Computed values

gadolinium copper oxide (space group I4/mmm), -1.6% uniaxial strain along [100]; HSE06; largest spin moment on one atom: 6.841 μB
BaLaFeSnO6 (space group Pc), spins ferromagnetic; PBEsol; largest spin moment on one atom: 3.862 μB
Na3MoO4 (space group I-42m); PBEsol; largest spin moment on one atom: 0.596 μB
wurtz-stannite Cu$_{2}$FeSiS$_{4}$, spins up-up-down-down; PBEsol; largest spin moment on one atom: 3.028 μB [experiment: Cu2FeSiS4 (Pmn21): ordered moment 2.9 μB (for Fe, give or take 0.1, at 2 K, by neutron diffraction, on a powder)]
AgCrTeF$_{2}$ (space group P4/mmm), spins parallel; HSE06; largest spin moment on one atom: 3.349 μB
KYFeCl6 (space group P312); TPSS; largest spin moment on one atom: 3.538 μB
MnRuBr$_{6}$ (space group C2/m), on the lattice of CuRuBr6; HSE06; largest spin moment on one atom: 4.527 μB
Ca2CrSbO6 (space group C2/m), spins parallel; PBEsol; largest spin moment on one atom: 2.717 μB [experiment: Ca2CrSbO6 (P21/c): ordered moment 2.564 μB (for Cr, 2 K, neutron powder diffraction)]
iron monoselenide (space group P6$_{3}$/mmc); HSE12s (remark: not the ground state); largest spin moment on one atom: 3.411 μB
Li4NpO5 (space group I4/m); HSE06; largest spin moment on one atom: 0.975 μB
MnV$_{2}$Te$_{4}$ (space group Cm); PBEsol (remark: doubtful); largest spin moment on one atom: 2.963 μB
CdMoF$_{6}$ (space group R$\bar{3}$), +0.8% biaxial strain in the (0001) plane; r2SCAN+rVV10; largest spin moment on one atom: 1.277 μB; energy relative to the unstrained cell: 0.182 meV/atom; mean in-plane stress, positive in tension: 0.255 GPa
C6H15Cl3CuN2O (space group Pna21), at 1.5 GPa; HLE17; largest spin moment on one atom: 0.501 μB
ordered Ba$_{0.5}$Sr$_{0.5}$Co$_{2}$O$_{4}$ (space group P$\bar{3}$); r²SCAN; largest spin moment on one atom: 2.553 μB
SrMgCoGa$_{2}$ (space group P4/mmm), spins alternating (110) planes; r²SCAN; largest spin moment on one atom: 0.000 μB
plutonium(III) iodide (space group P6$_{3}$/m); r²SCAN; largest spin moment on one atom: 5.101 μB
α-TeVO4 (space group P21/c); SCAN; largest spin moment on one atom: 1.031 μB
Mn$_{4}$SnSb$_{3}$ (space group P$\bar{6}$m2), spins 120° spiral; LDA; largest spin moment on one atom: 2.139 μB
MnFeSi (space group Cm); PBEsol; largest spin moment on one atom: 2.101 μB
manganese fluorotitanate (space group P$\bar{1}$), -1% biaxial strain in the (010) plane; r²SCAN; largest spin moment on one atom: 4.383 μB; energy relative to the unstrained cell: 0.454 meV/atom; mean in-plane stress, positive in tension: -0.550 GPa
V4Nb2MoWSe16 (space group Amm2); r2SCAN+rVV10; largest spin moment on one atom: 1.129 μB
MnSnCl$_{6}$ (space group P312), on the lattice of MgSnCl6; HSE06; largest spin moment on one atom: 4.544 μB
Sr2CuWO6 (space group C2/m); HSE06; largest spin moment on one atom: 0.773 μB [experiment: Sr2CuWO6 (I4/m): ordered moment 0.57 μB (for Cu, at 3 K, by neutron diffraction, on a powder)]
Mn$_{3}$HgS$_{2}$Se$_{2}$ (space group R3m); HSE06; largest spin moment on one atom: 4.548 μB